Simulation summary

monoclinic AgAu3Hg4Te4I4 [Pm] was studied in PET-OMAD-S (machine-learned potential), where its G_VRH equals 8.77 GPa, its E_VRH equals 23.66 GPa and its highest Γ-point phonon frequency of the simulation cell equals 185.6 cm^-1.
the orthorhombic Ru2Pt (010) surface [Immm] (9.6-Å-thick slab) was studied in DFT (PBE), where its calculated band-gap energy equals 0.0 eV.
The Al(Si) defect in wurtzite silicon carbide (biaxial ε∥ = -0.5% on (0001), 25% Al) was studied in DFT (PBEsol) (remark: doubtful), where its total magnetization of the cell equals 0.098 μB and its maximum spin magnetic moment on a single atom equals 0.042 μB.
Pb4SnS5 [Immm] was studied in r2SCAN meta-GGA, where its lattice parameter a equals 4.201 angstrom, its cell length b equals 5.945 angstrom and its unit-cell edge length c equals 21.01 angstrom.
Within DFT (PBE), the trigonal CrMoCN (11-20) surface [P3m1] (5.6-Å-thick slab) (remark: doubtful) is found to have a specific surface energy of 2.3 J m⁻².
The neutral V(As) defect in hexagonal Zr5Bi3As [P63/mcm] (36 atoms/cell) was studied in DFT (PBE), where its average outward displacement of the defect's nearest neighbors equals -0.150 angstrom and its maximum host-atom displacement equals 0.203 angstrom.
Within DFT-LDA, the Te(Br) defect in hexagonal RbSn2AsBr2 [P-6m2] (1/8 substitution) (remark: doubtful: it includes the strain energy of another functional's geometry) is found to have an energy of substitution of 2.1 eV.
Within r2SCAN meta-GGA, the neutral V(Ta) defect in tetragonal TaIrCo2 [P4/mmm] (vs. pure elements, 32 atoms/cell) (remark: doubtful: it includes the strain energy of another functional's geometry) is found to have a formation enthalpy of 4.7 eV.
A neutral Ge vacancy in SnGe [F-43m] (32-atom cell, Ge-rich) was studied in DFT (PBE), where its formation enthalpy equals 1.7 eV.
trigonal GaAlN2 [P3m1] ((0001) biaxial strain, ε∥ = -2%) was studied in DFT (PBEsol), where its lattice parameter a equals 3.083 angstrom and its unit-cell edge length c equals 5.154 angstrom.
Within DFT (PBEsol), tetragonal Ta5As4 [I4/m] is found to have a volume of 18 Å^3/atom. Experiment gives it a volume of 18.29 Å³/atom (diffraction).
Within DFT (PBE), the In(Mg) defect in α-magnesium hydride [P42/mnm] (1/16 substitution) (remark: doubtful) is found to have a total magnetization of the cell of 0.077 μB and a maximum spin magnetic moment on a single atom of 0.015 μB.
Within DFT (PBE), Hg2SSe [P3m1] (remark: without LO-TO splitting) is found to have an ω_max(Γ) of 227 cm^-1.
the rhombohedral Al4C2Si (11-20) surface [R-3m] (3.6-Å-thick slab) was studied in DFT (PBE), where its electron affinity (EA) equals 3.7 eV.
The Mn(Ti) defect in tetragonal ZrTiNbN3 [I4mm] (1/5 substitution) was studied in DFT (PBE) (remark: doubtful), where its near-Fermi-level density of states (DOS, window half-width ≈ 0.4 eV) equals 0.434 states/eV per atom.
the monoclinic TaVO5 (010) surface [P21/m] (7.4-Å-thick slab) was studied in LDA+U, where its calculated band-gap energy equals 1.7 eV.
the tetragonal YSc2InN4 (100) surface [I4/mmm] (11.6-Å-thick slab) was studied in DFT (PBEsol), where its valence band maximum below the vacuum level equals 3.8 eV.
Within PET-OMat-S (machine-learned potential), the (100) surface of PdNiGe2 [Pmn21] (5.3 Å film) is found to have a specific surface energy of 1.0 J m⁻².
Within MACE-MPA-0 (machine-learned potential), cubic MgZn3O4 [Pm-3m] is found to have an energy of mixing ΔE_mix (reference states: MgO and ZnO, both in space group Fm-3m) of -5.982 meV atom⁻¹.
the trigonal CdHgSe2 (11-20) surface [P3m1] (4.3-Å-thick slab) was studied in DFT (PBE), where its calculated band-gap energy equals 2.1 eV.
Within MACE-MPA-0 (machine-learned potential), tetragonal Mn2NiAg [P4/mmm] (remark: without LO-TO splitting) is found to have an ω_max(Γ) of 218 cm^-1.
The (110) surface of rock-salt YN [Fm-3m] (6.9 Å film) was studied in DFT-LDA (remark: doubtful: it includes the strain energy of another functional's geometry), where its specific surface energy equals 2.3 J m⁻².
Within PET-MAD-S 1.6 (machine-learned potential), the rhombohedral PdAu (11-20) surface [R-3m] (8.6-Å-thick slab) is found to have a specific surface energy of 1.4 J m⁻².
Within PBE+D3(BJ), an atomically thin sheet of 3R-molybdenum disulfide [R3m] (1 layer thick) is found to have a cleavage energy of 0.5 J m⁻².
The Ge(P) defect (next to 1 Al and 3 In) in CuPt-ordered InAlP2 (biaxially strained by -2.4% in the (0001) plane ({111} in cubic notation), 12.5% replaced by germanium) was studied in DFT (PBEsol), where its calculated energy of the lowest unoccupied state relative to the highest occupied state equals 0.000 eV.
Within DFT (PBEsol), the monoclinic Ru2GaP (100) surface [P21] (14.3-Å-thick slab) (remark: doubtful: it includes the strain energy of another functional's geometry) is found to have a specific surface energy of 2.3 J m⁻².
The neutral V(Al) defect (site 3 of 5) in rhombohedral Al5P4As [R3m] (vs. pure elements, 30 atoms/cell) was studied in DFT-LDA (remark: doubtful: it includes the strain energy of another functional's geometry), where its formation enthalpy equals 5.2 eV.
Within PET-MAD-S 1.6 (machine-learned potential), the (100) surface plane of tetragonal Cu3Si (tricopper silicide) [I4/mmm] (5.4-Å-thick slab) is found to have a specific surface energy of 1.5 J m⁻².
The (10-11) surface plane of rhombohedral Ta2C (tantalum hemicarbide) [R-3m] (13.2-Å-thick slab) was studied in PET-OMAD-S (machine-learned potential) (remark: doubtful: the cells may differ in a second way, such as a distortion that only some of them made, so their differences needn't come from the stated change), where its specific surface energy equals 2.8 J m⁻².
Within PBE+D3(BJ), C substituting for N (site 4 of 4) in Ga2AlN2P [P3m1] (1 in 12) is found to have a near-Fermi-level density of states (DOS, window half-width ≈ 0.4 eV) of 0.066 states/eV per atom.
The Bi(Te) defect (site 1 of 2) in trigonal In3GaTe2Se2 [P3m1] (1/8 substitution) was studied in r2SCAN+D3(BJ), where its energy of substitution equals 1.5 eV.
The neutral N(i) defect in hexagonal Ti4GaAlC2 [P-6m2] (32 atoms/cell) was studied in DFT (PBE), where its near-Fermi-level density of states (DOS, window half-width ≈ 0.4 eV) equals 0.438 states/eV per atom.